Compound  Symmetry  Case  Method  Remark  Result  experiment
CuHO6P2  No. 155  -  DFT (PBEsol)  doubtful  DOS near E_F (about ±0.2 eV) 0.084 states/eV per atom  -
CuIr  No. 65  -  DFT (PBE)  -  DOS near E_F (about ±0.2 eV) 1.005 states/eV per atom; average electron speed at the Fermi level 4.141 10⁵ m/s  -
double perovskite Ba2CoMoO6  -  P = 10 GPa  r2SCAN meta-GGA  -  DOS near E_F (about ±0.2 eV) 0.427 states/eV per atom; spin polarization near E_F -100 %; largest local magnetic moment (spin contribution) 2.718 Bohr magnetons  Ba2CoMoO6 (Fm-3m) at ambient pressure: ordered moment 2 μB (for Co, 4 K, neutron diffraction)
O4RhSr2  No. 139  -  DFT (PBE)  -  DOS near E_F (about ±0.2 eV) 0.556 states/eV per atom; spin polarization near E_F -27.18 %; largest local magnetic moment (spin contribution) 0.466 Bohr magnetons  -
BiO6TlW2  No. 25  -  TPSS  -  DOS near E_F (about ±0.2 eV) 0.311 states/eV per atom  -
MoTaTe4  -  2D sheet  DFT (PBE)  -  DOS near E_F (about ±0.2 eV) 0.726 states/eV per atom  -
AlB2-type NbB2  P6/mmm  +1.2% biaxial strain in the (0001) plane  vdW-DF-cx  -  DOS near E_F (about ±0.2 eV) 0.325 states/eV per atom; average electron speed at the Fermi level 8.293 10⁵ m/s  -
GePtSTe  No. 160  -  revTPSS  -  DOS near E_F (about ±0.2 eV) 0.515 states/eV per atom; average electron speed at the Fermi level 8.292 10⁵ m/s  -
CInSnV  No. 156  -  DFT (PBEsol)  -  DOS near E_F (about ±0.2 eV) 0.679 states/eV per atom; spin polarization near E_F 37.59 %; largest local magnetic moment (spin contribution) 0.529 Bohr magnetons  -
CdHgSb  No. 216  in the unit cell of AgCdSb  DFT-LDA  -  DOS near E_F (about ±0.2 eV) 0.416 states/eV per atom; average electron speed at the Fermi level 10.45 10⁵ m/s  -
ZrGa2-type Al2Ti  -  +2.4% uniaxial deformation along [100]  optB88-vdW  -  DOS near E_F (about ±0.2 eV) 0.466 states/eV per atom; E_strain 4.675 meV atom⁻¹; applied uniaxial stress (σ > 0 for tension) 3.933 GPa  -
hexagonal close-packed Ag  -  -  DFT (PBEsol)  -  DOS near E_F (about ±0.2 eV) 0.288 states/eV per atom; directionally averaged bare plasma frequency 9.042 eV; unscreened plasma energy in the basal plane 9.034 eV; intraband plasma frequency ω_p (E ∥ c) 9.060 eV; (ρλ)_avg over directions 8.245 10⁻¹⁶ Ω m²; basal-plane ρλ 8.026 10⁻¹⁶ Ω m²  Ag (Fm-3m): plasma energy 9 eV, plasma energy 9 eV (approximate, Drude plasma energy), plasma energy 9.1 eV (Drude model parameter)